DFT results

At the PBE level, TaNbN2 [Pmm2] (+2% biaxial strain in the (010) plane) shows a volume of 11 Å³ per atom.

According to PBE, ScKO2 [P6_3/mmc, no. 194] (at 1.5 GPa) has a volume of 16 Å³ per atom.

When Cd2As2O7 (C2/m) is measured, the volume is 13.55 Å³/atom (293 K, diffraction). At the PBE level, thortveitite-type Cd2As2O7 shows a volume of 15 Å³ per atom.

At the PBE level, HfNbV2O8 [C2/m] (spins alternating (110) planes) shows a volume of 11 Å³ per atom.

At the r2SCAN level, In4P3As [P-4m2, no. 115] shows a volume of 26 Å³ per atom.

At the PBE+D3(BJ) level, HfPtS4 [P2/m] (+2.4% biaxial strain in the (100) plane) shows a volume of 20 Å³ per atom.

According to PET-MAD-S 1.6 (machine-learned potential), Ag2CuSn [P-6m2, no. 187] has a volume of 18 Å³ per atom.

According to SevenNet-0 (machine-learned potential), Pt2NiAg2Cu7 [Pmmm, no. 47] (-3.6% biaxial strain in the (001) plane) has a volume of 13 Å³ per atom.

According to MACE-MPA-0 (machine-learned potential), Au2PtSnO4 [P-3m1, no. 164] has a volume of 15 Å³ per atom.

Measurements on SiO2 (P3121) find a volume of 12.58 Å³/atom (diffraction). At the PBE level, SiO2 [C2/c, no. 15] shows a volume of 16 Å³ per atom.

At the SevenNet-0 (machine-learned potential) level, TiTaC2 [P4/mmm, no. 123] shows a volume of 11 Å³ per atom.

According to MACE-MPA-0 (machine-learned potential), Ag2BiPO6 [R3, no. 146] has a volume of 13 Å³ per atom.

At the PBEsol level, cubic Heusler Mn3Ga (remark: not the ground state) shows a volume of 11 Å³ per atom.

When unstrained Y2O3 (Ia-3) is measured, the volume is 14.81 Å³/atom (diffraction). According to PBEsol, bixbyite Y2O3 (-2% biaxial strain in the (001) plane) has a volume of 14 Å³ per atom.

At the r2SCAN level, Pt2NiGe2 [Amm2, no. 38] shows a volume of 15 Å³ per atom.

According to MACE-MPA-0 (machine-learned potential), TiMo2SnS8 [C2/m, no. 12] (+2.25% uniaxial strain along [100]) has a volume of 21 Å³ per atom.

At the PET-OMat-S+D3(BJ) (machine-learned potential) level, Na3AsS4 [P-421c] (at 3 GPa) shows a volume of 19 Å³ per atom.

At the PET-MAD-S 1.6 (machine-learned potential) level, La2VMoN4 [P-6m2] (+3% biaxial strain in the (0001) plane) shows a volume of 13 Å³ per atom.

At the SevenNet-l3i5 (machine-learned potential) level, LaTi2S4I [P4/mmm, no. 123] shows a volume of 28 Å³ per atom.

At the MACE-MPA-0 (machine-learned potential) level, PtSi5C5Sn [P3m1, no. 156] shows a volume of 13 Å³ per atom.

According to PBEsol, TiCrN2 [R-3m, no. 166] has a volume of 9 Å³ per atom.

According to PET-OMat-S (machine-learned potential), Nb2CoCuSn2 [P3m1] (+4.5% uniaxial strain along [1-100]) has a volume of 17 Å³ per atom.

At the SevenNet-0+D3(BJ) (machine-learned potential) level, CdSn2ZnO4 [P4mm, no. 99] (at 6 GPa) shows a volume of 14 Å³ per atom.

According to PET-OMAD-S (machine-learned potential), Pd2GeSi [P2_1, no. 4] has a volume of 15 Å³ per atom.

According to CHGNet 0.3.0 (machine-learned potential), SrHfO3 [P4mm, no. 99] (remark: doubtful) has a volume of 14 Å³ per atom.

At the LDA level, PbAl2ZrO6 [R32, no. 155] shows a volume of 10 Å³ per atom.

Experiment gives InF3 (R-3c) at ambient pressure a volume of 15.19 Å³/atom (diffraction). According to LDA, InF3 [R-3c, no. 167] (at 8 GPa) has a volume of 12 Å³ per atom.

At the PET-MAD-S 1.6 (machine-learned potential) level, Ta2PbSiGe4 [P-42m, no. 111] (-2% biaxial strain in the (001) plane) shows a volume of 26 Å³ per atom.

According to PW91, NbBi [I41md] (-1.6% biaxial strain in the (001) plane) has a volume of 23 Å³ per atom.

According to SCAN, Cs2HBr [P4/mmm] has a volume of 35 Å³ per atom.

At the PET-OMAD-S (machine-learned potential) level, TiWO5 [Amm2, no. 38] (-2.4% biaxial strain in the (001) plane) shows a volume of 13 Å³ per atom.

According to MACE-MPA-0+D3(BJ) (machine-learned potential), Sr2SnTiO6 [I4/m, no. 87] has a volume of 13 Å³ per atom.